{"formula": "Mg2AlNbS6", "sg": "R3", "xc": "DFT-PBE", "V/N [Å³/atom]": 20}
{"formula": "K3MoBr6", "sg": "Fm-3m", "xc": "DFT-PBE", "V/N [Å³/atom]": 37}
{"formula": "HfZrWC", "sg": "P-6m2", "xc": "DFT (r2SCAN)", "V/N [Å³/atom]": 16}
{"formula": "InGaAs2", "sg": "Cm", "xc": "DFT (LDA)", "V/N [Å³/atom]": 25}
{"formula": "Ta2VC3", "sg": "Immm", "case": "(100) in-plane biaxial strain of +1.5%", "xc": "DFT (LDA)", "V/N [Å³/atom]": 10}
{"formula": "ordered W0.25Mo0.75S2", "sg": "P-6m2", "case": "(0001) in-plane biaxial strain of +0.5%", "xc": "PBE+D3(BJ)", "V/N [Å³/atom]": 17}
{"formula": "barium zinc oxysulfide (BaZnOS)", "sg": "Cmcm", "case": "-3% strain applied along the [100] axis", "xc": "DFT (r2SCAN)", "V/N [Å³/atom]": 19, "experimental value": "unstrained BaZnOS (Cmcm): volume = 19.47 Å³/atom (240 K, diffraction)"}
{"formula": "MgCd7Se3Te5", "sg": "Cm", "case": "-0.5% uniaxial strain along [010]", "xc": "DFT-PBE", "V/N [Å³/atom]": 33}
{"formula": "Mo3ReS8", "sg": "P-6m2", "case": "at 1 gigapascals", "xc": "PBE+D3(BJ)", "V/N [Å³/atom]": 17}
{"formula": "Co2NiSn6", "sg": "P-3m1", "xc": "DFT (LDA)", "V/N [Å³/atom]": 19}
{"formula": "niobium metal (Nb)", "sg": "Im-3m", "xc": "DFT (r2SCAN)", "V/N [Å³/atom]": 18, "experimental value": "volume = 17.98 Å³/atom (diffraction)"}
{"formula": "HgGe4S5", "sg": "I4/mmm", "xc": "DFT (r2SCAN)", "V/N [Å³/atom]": 21}
{"formula": "ordered AlP0.2As0.8", "sg": "R3m", "xc": "DFT-PBEsol", "V/N [Å³/atom]": 22}
{"formula": "2H-silicon carbide", "case": "-1% strain applied along the [0001] axis", "xc": "DFT (r2SCAN)", "V/N [Å³/atom]": 10, "experimental value": "unstrained SiC (P63mc): volume = 10.34 Å³/atom (diffraction)"}
{"formula": "Pt3NiSi4", "sg": "Pmc2_1", "case": "(001) in-plane biaxial strain of +1.5%", "xc": "DFT-PBE", "V/N [Å³/atom]": 15}
{"formula": "Lu4Ti3O12", "sg": "R-3", "case": "at 8 gigapascals", "xc": "MACE-MPA-0 (machine-learned potential)", "V/N [Å³/atom]": 11}
{"formula": "GeSb2S2Te2", "sg": "Cm", "xc": "DFT (r2SCAN)", "V/N [Å³/atom]": 31}
{"formula": "ordered In0.5Al0.5Sb0.5As1.5", "sg": "Imm2", "xc": "DFT-PBEsol", "V/N [Å³/atom]": 28}
{"formula": "MgZnO2", "sg": "P4/mmm", "xc": "DFT-PBE", "V/N [Å³/atom]": 10}
{"formula": "tetragonal PbTiO3", "sg": "P4mm", "case": "+2% biaxial strain in the (001) plane", "xc": "PET-OMat-S (machine-learned potential)", "remark": "doubtful: it relaxed to a cell whose proportions differ from the given one's by over 8%", "V/N [Å³/atom]": 14, "experimental value": "unstrained PbTiO3 (P4mm): volume = 12.66 Å³/atom (90 K, diffraction)"}
{"formula": "Ba2BiNbO6", "sg": "P4/mmm", "case": "at 5 gigapascals", "xc": "DFT-PBEsol", "V/N [Å³/atom]": 15}
{"formula": "ordered Al0.5InGa0.5O3", "sg": "R3", "case": "(0001) in-plane biaxial strain of -4.5%", "xc": "DFT (r2SCAN)", "V/N [Å³/atom]": 10}
{"formula": "MnFe3", "sg": "P-6m2", "xc": "PET-OMat-S (machine-learned potential)", "V/N [Å³/atom]": 10}
{"formula": "FeSe", "sg": "P63mc", "xc": "rev-vdW-DF2", "V/N [Å³/atom]": 16, "experimental value": "FeSe (P4/nmm): volume = 19.68 Å³/atom (293 K, diffraction)"}
{"formula": "willemite-II silicon nitride", "case": "(001) in-plane biaxial strain of +2%", "xc": "r2SCAN+rVV10", "V/N [Å³/atom]": 10, "experimental value": "unstrained Si3N4 (P63/m): volume = 10.40 Å³/atom (295 K, diffraction)"}
{"formula": "lithium zinc phosphide (LiZnP)", "sg": "F-43m", "xc": "DFT-PBEsol", "V/N [Å³/atom]": 15, "experimental value": "volume = 16.08 Å³/atom (diffraction)"}
{"formula": "Ba2MnNiO6", "sg": "P4/mmm", "xc": "DFT-PBE", "V/N [Å³/atom]": 13}
{"formula": "SnSiO4", "sg": "Cmmm", "case": "+0.75% biaxial strain in the (001) plane", "xc": "rigid-ion Morse (force field)", "V/N [Å³/atom]": 10}
{"formula": "TiPdSi2", "sg": "Pmc21", "case": "+1% biaxial strain in the (100) plane", "xc": "PET-OMat-S (machine-learned potential)", "V/N [Å³/atom]": 15}
{"formula": "V3Sb2Se3", "sg": "P-62m", "case": "-1.2% uniaxial strain along [0001]", "xc": "PET-OMat-S (machine-learned potential)", "V/N [Å³/atom]": 20}
{"formula": "KPt2S3", "sg": "R-3m", "xc": "DFT-PBEsol", "V/N [Å³/atom]": 23, "experimental value": "volume = 22.63 Å³/atom (diffraction)"}
{"formula": "NbWSe4", "sg": "P-6m2", "case": "-1.5% uniaxial strain along [1-100]", "xc": "r2SCAN+rVV10", "V/N [Å³/atom]": 21}